First-principles data

BaMgSi (Pnma, #62) was studied in DFT (r2SCAN), where its atomic volume equals 27.9 A^3/atom. In experiments on BaMgSi (P4/nmm), the volume is 27.88 Å³/atom (diffraction). Tl2BaPuCl8 (P2/m, #10) was studied in r2SCAN+rVV10, where its nearest-neighbour bond length d(Pu–Cl) equals 2.70 Å, its nearest-neighbour bond length d(Ba–Cl) equals 3.07 Å and its nearest-neighbour bond length d(Tl–Cl) equals 3.08 Å. La2Mg4NiPd (Amm2, #38) was studied in DFT (r2SCAN), where its interband imaginary permittivity ε″ at 0.5 eV equals 62, its interband imaginary permittivity ε″ at 0.75 eV equals 44, its interband imaginary permittivity ε″ at 1 eV equals 32, its interband imaginary permittivity ε″ at 1.25 eV equals 26, its interband imaginary permittivity ε″ at 1.5 eV equals 26 and its interband imaginary permittivity ε″ at 2 eV equals 23. FrCoCl3 (P63/mmc, #194) was studied in r2SCAN+U+rVV10, where its formation enthalpy equals -1.59 eV/atom. zinc blende GaBi was studied in r2SCAN+rVV10, where its interband imaginary permittivity ε″ at 0.5 eV equals 6.4, its interband imaginary permittivity ε″ at 0.75 eV equals 10, its interband imaginary permittivity ε″ at 1 eV equals 23, its interband imaginary permittivity ε″ at 1.25 eV equals 26, its interband imaginary permittivity ε″ at 1.5 eV equals 21 and its interband imaginary permittivity ε″ at 2 eV equals 14. Within r2SCAN+rVV10, C14H12N2O10Zn (P21/c) is found to have a Zn NQCC (absolute value) of 20.7 MHz and a Zn NQR frequency ν_NQR (highest line) of 6.05 MHz. Ge2P2S6 (Pc, #7) was studied in r2SCAN+rVV10 shifted to the HSE06 gap, where its absorption threshold for vertical transitions at α = 1 μm⁻¹ equals 3.14 eV, its computed absorption threshold measured from the band-gap energy equals 0.25 eV, its absorption threshold for vertical transitions at α = 10 μm⁻¹ equals 3.38 eV, its α at 589 nm (direct transitions only) equals 0.00 per μm and its photovoltaic efficiency limit of a 0.5 μm film from direct optical transitions equals 3.7 %. Within r2SCAN+U, SrYCr2O8 (F222, #22) is found to have a nearest-neighbour bond length d(Cr–O) of 1.64 Å, a nearest-neighbour bond length d(Y–O) of 2.34 Å and a nearest-neighbour bond length d(Sr–O) of 2.44 Å. TaVMoRu (P4mm) was studied in DFT (r2SCAN), where its real relative permittivity (n² − k²) at 633 nm equals -1.0 and its imaginary permittivity ε″ at 633 nm equals 35. Within r2SCAN+rVV10, Ra2HfS4 (I4/mmm, #139) is found to have a mean Bader charge on radium atoms of 1.55 e, a mean Bader charge on hafnium atoms of 2.25 e and a mean Bader charge on sulfur atoms of -1.34 e. Within DFT (r2SCAN), Zr2AuAl2 (P4/mbm, #127) is found to have a Zr 4d projected DOS at the Fermi level (states/eV per Zr atom) of 0.47, an Au 5d projected DOS at the Fermi level (states/eV per Au atom) of 0.060 and an Al 3p projected DOS at the Fermi level (states/eV per Al atom) of 0.12. Within DFT (r2SCAN), Ir6Zn5Sn (Immm, #71) is found to have an Ir 5d projected DOS at the Fermi level (states/eV per Ir atom) of 0.40, a Zn 3d projected DOS at the Fermi level (states/eV per Zn atom) of 0.020, a Sn 5s projected DOS at the Fermi level (states/eV per Sn atom) of 0.026 and a Sn 5p projected DOS at the Fermi level (states/eV per Sn atom) of 0.14. Within DFT (r2SCAN), Ag2Ga2Se3S (C2, #5) is found to have a shear modulus G of 17.8 GPa, a modulus of elasticity of 48.0 GPa, a Poisson's ratio of 0.35, a density of 5.42 g/cc, a bulk modulus under hydrostatic loading of 49.3 GPa and an elastic anisotropy (universal index) of 1.1. LaPdAl2Ge (I4mm, #107) was studied in DFT (r2SCAN), where its unscreened plasma frequency equals 3.69 eV, its r.m.s. Fermi speed equals 6.33 ×10⁵ m/s, its λ × ρ0 equals 23.9 ×10⁻¹⁶ Ω m², its minimum plasma frequency equals 3.35 eV, its ωp,max equals 3.86 eV and its ρ0λ along the best axis equals 22.7 ×10⁻¹⁶ Ω m². Within r2SCAN+U, Li6V2OF11 (P1) is found to have a formation enthalpy of -3.12 eV/atom. Within r2SCAN+rVV10 shifted to the HSE06 gap, C10H26O6P2Sn (P-1) is found to have a refractive index at 589 nm in a direction 51° from the a axis of 1.58, a refractive index at 589 nm at 40° to the c axis of 1.60 and a refractive index at 589 nm at 50° to the c axis of 1.63. La3Pd4Au2 (C2/m, #12) was studied in DFT (r2SCAN), where its C44 equals 16.4 GPa, its C55 equals 29.1 GPa, its C66 equals 13.2 GPa, its C15 equals -15.6 GPa, its C25 equals -28.7 GPa and its C35 equals -7.7 GPa. MnAsS (P21/c) was studied in DFT (r2SCAN), where its maximum spin moment within an atomic sphere equals 3.83 μB and its energy difference E_non-AM − EAM between the most stable non-altermagnetic and altermagnetic orders equals -148 meV per magnetic atom. Within DFT (r2SCAN), KO3 (I4/mcm) is found to have a Pugh ratio (K/G) of 2.05, a speed of sound (longitudinal) of 4.08 km s⁻¹, a vt of 2.22 km s⁻¹, an average speed of sound of 2.48 km s⁻¹, a Debye temperature of 290 K and a κL,min of 0.74 W/(m·K). Mg2AuN (R-3m, #166) was studied in DFT (r2SCAN) (remark: metallic, and in good metals electrons carry most of the heat), where its Pugh ratio (K/G) equals 2.39, its speed of sound (longitudinal) equals 4.43 km s⁻¹, its vt equals 2.30 km s⁻¹, its average speed of sound equals 2.57 km s⁻¹, its Debye temperature equals 315 K and its κL,min equals 0.85 W/(m·K). Within r2SCAN+rVV10, Cu2Se (C2/m, #12) is found to have an atomic volume of 16.3 A^3/atom. Experiment gives Cu2Se (F-43m) a volume of 16.60 Å³/atom (diffraction). Within DFT (r2SCAN), YbGa4Ge2 (I4cm, #108) is found to have an interband imaginary permittivity ε″ at 3 eV of 24 and an interband imaginary permittivity ε″ at 5 eV of 5.8. Fe2SbS3 (Pm, #6) was studied in DFT (r2SCAN), where its formation enthalpy equals -0.32 eV/atom. LuIrGe (Pnma) was studied in DFT (r2SCAN), where its zz component of the Lu electric-field-gradient tensor in its principal axis system equals -9.65 ×10²¹ V/m², its electric field gradient asymmetry η at the lutetium nucleus equals 0.27, its Lu NQCC (absolute value) equals 815 MHz, its Lu NQR frequency ν_NQR (highest line) equals 173 MHz, its zz component of the Ge electric-field-gradient tensor in its principal axis system equals 4.74 ×10²¹ V/m² and its electric field gradient asymmetry η at the germanium nucleus equals 0.47.